| Compound | Symmetry | Case | Method | Remark | Result | experiment |
|---|---|---|---|---|---|---|
| Ir4Pt5 | I4/mmm | - | r2SCAN | - | DOS near E_F (about ±0.4 eV) 1.348 states/eV per atom | - |
| MgHgTe2 | P3m1 | - | PBEsol | - | elastic stiffness coefficient c13 26.29 GPa; elastic stiffness coefficient c33 62.73 GPa; elastic stiffness coefficient c44 9.84 GPa; Poisson's ratio (Voigt–Reuss–Hill average) 0.359; longitudinal wave velocity of the polycrystalline aggregate 3.060 km s⁻¹; v_t (polycrystal) 1.435 km s⁻¹ | - |
| YZrAs | - | slab cut parallel to the (100) plane, thickness ≈ 8 Å, indices referred to the ordered cell | HISS | - | DOS near E_F (about ±0.2 eV) 0.849 states/eV per atom | - |
| NbCoGe | Pnma | (100) surface, 9.4 Å film | PBEsol | - | DOS near E_F (about ±0.2 eV) 0.581 states/eV per atom | - |
| Cd3ZnSe3Te | Pm | Au substituting for Zn, 1 in 4 | HSE06 | - | substitution energy 2.45 eV | - |
| Ti2Ru3Sb2 | R3m | - | N12 | - | direction-averaged hole mass m_h (harmonic mean) 0.518 m0 | - |
| Hf3AlN | Cmcm | In dopant on an Al site, on 1 of 6 sublattice sites | N12 | doubtful: the cell isn't fully relaxed | DOS near E_F (about ±0.4 eV) 0.489 states/eV per atom | - |
| Ni3Ga7 | Im-3m | Pt dopant on a Ni site, on 1 of 12 sublattice sites | PBEsol | - | substitution energy -0.53 eV | - |
| Nb2Te3(010) slab | P21/m | d_slab = 7.2 Å | PBEsol | - | surface energy 0.87 J/m2 | - |
| ScBi3Se6 | P21/m | - | SOGGA | - | calculated lowest direct bandgap 0.848 eV | - |
| Ag2Se(010) slab | Pnma | d_slab = 4.8 Å | HISS+SOC | - | calculated band gap 3.23 eV | bulk Ag2Se (P212121): band gap = 0.2 eV (polycrystal) |
| YSc4InN6 | P3m1 | Cd dopant on a Sc site (site 3 of 4), on 1 of 12 sublattice sites | r2SCAN | - | a 3.272 Å; lattice parameter c 15.84 Å; ⟨d⟩ from the doped site to its 6 NNs 2.423 Å; per-atom volume change ΔV/V_0 0.990 % | - |